KCaCO₃F (P6̄m2, hexagonal)
functional: PET-OMat-S (machine-learned potential)
volume per atom: 14.9 Å³/atom
experiment: volume = 14.32 Å³/atom (293 K, diffraction)

Sc₂InGaSe₆ (P3̄m1, trigonal)
functional: MACE-MPA-0+D3(BJ) (machine-learned potential)
softest optical mode frequency at q = 0 (negative if unstable): -29.15 1/cm

MgO (R3̄m, rhombohedral), keeping the MnO lattice
functional: DFT-PBEsol
mean distance to the closest neighbouring atom: 2.185 Å
⟨d⟩ from the Mg site to its 6 NNs: 2.185 Å

SnGe₂SiO₈ (Cmm2, orthorhombic)
functional: DFT-PBEsol
a: 6.243 Å
b lattice parameter: 6.354 Å
lattice constant c: 5.851 Å
ρ_calc: 6.011 g/cm3
mean distance to the closest neighbouring atom: 1.851 Å

La₃ScGe₃ (P6̄m2, hexagonal)
functional: SevenNet-l3i5 (machine-learned potential)
heat of formation: -0.77 eV atom⁻¹

Cu2FeSnSe4 (I-42m)
functional: SevenNet-l3i5 (machine-learned potential)
volume per atom: 23.5 Å³/atom

Cs2PbSnI6 (P4/m), -2.4% biaxial strain in the (001) plane
functional: DFT-PBEsol
electron effective mass: 0.13 mₑ

Co₄ZnPb (P6̄m2, hexagonal)
functional: PET-OMat-S (machine-learned potential)
Voigt–Reuss–Hill shear modulus: 28.94 GPa
E_VRH: 80.68 GPa
stiffness matrix element C11: 206.1 GPa
stiffness matrix element C12: 141.4 GPa
stiffness matrix element C13: 54.69 GPa
stiffness matrix element C33: 232.9 GPa

mullite-type Bi₂Al₄O₉, (001) in-plane biaxial strain of +1%
functional: PET-MAD-S 1.6 (machine-learned potential)
elastic strain energy: 1.743 meV per atom
mean biaxial stress (tension positive): 2.329 GPa

BaSrHf₂O₆ (Fm3̄m, cubic)
functional: DFT-PBEsol
isotropic Poisson ratio (VRH): 0.245
isotropic aggregate VP: 6.232 km/s
aggregate shear-wave velocity VS: 3.620 km/s
elastic-constant Debye temperature TD: 494.9 K

Zn₅S₃SeTe (R3m, rhombohedral), (0001) in-plane biaxial strain of -2.4%
functional: DFT-PBE
volume per atom: 21.9 Å³/atom

CrNbSe₄, 2D form
functional: DFT-PBE
magnetization M: 0.42 μ_B/atom

ordered Si₁.₅Ge₀.₅C (P3m1, trigonal), pressure: 15 GPa
functional: GFN1-xTB (tight binding)
N(E) within ~0.4 eV of EF: 0.138 states/eV per atom

Hf₃Si₃N₈ (P6̄, hexagonal)
functional: PET-MAD-S 1.6+D3(BJ) (machine-learned potential)
softest optical mode frequency at q = 0 (negative if unstable): -176.0 1/cm

MgInAlO₄ (R3m, rhombohedral), -1.2% axial strain in the [0001] direction
functional: DFT-PBEsol
a: 3.297 Å
lattice constant c: 24.87 Å
ρ_calc: 4.896 g/cm3
mean distance to the closest neighbouring atom: 1.937 Å
minimum distance from O to its nearest neighbors: 1.843 Å
longest O bond length in the first coordination shell: 2.175 Å

GeSi₂O₆ (C2, monoclinic), +2.4% axial strain in the [001] direction
functional: DFT (LDA)
remark: doubtful
directionally averaged hole effective mass (harmonic mean): 3.694 mₑ

Li₂IrOsO₆ (R3̄, rhombohedral), (0001) in-plane biaxial strain of -3%
functional: SCAN
N(E) within ~0.2 eV of EF: 0.430 states/eV per atom

GaAlAsSb (R3m, rhombohedral)
functional: rev-vdW-DF2
stiffness matrix element C44: 28.32 GPa

Al₂SbBr (P6̄m2, hexagonal)
functional: rev-vdW-DF2
N(E) within ~0.2 eV of EF: 0.224 states/eV per atom

GaB₃P₄ (Amm2, orthorhombic), chemically ordered, Ima2
functional: GFN1-xTB (tight binding)
volume per atom: 14.7 Å³/atom

ordered In₀.₅Ga₀.₅As (P3m1, trigonal)
functional: PET-OMAD-S (machine-learned potential)
bulk modulus B: 58 GPa

LiPtCd₂ (Fm3̄m, cubic), keeping the LiPtIn₂ lattice
functional: DFT-PBEsol
softest optical mode frequency at q = 0 (negative if unstable): 116.7 1/cm

MgZn3O4 (Amm2), -2.4% biaxial strain in the (010) plane
functional: SCAN
electron effective mass: 0.26 mₑ

HfTi₃Si₃Ge (Pm, monoclinic)
functional: DFT-PBE
heat of formation: -0.72 eV atom⁻¹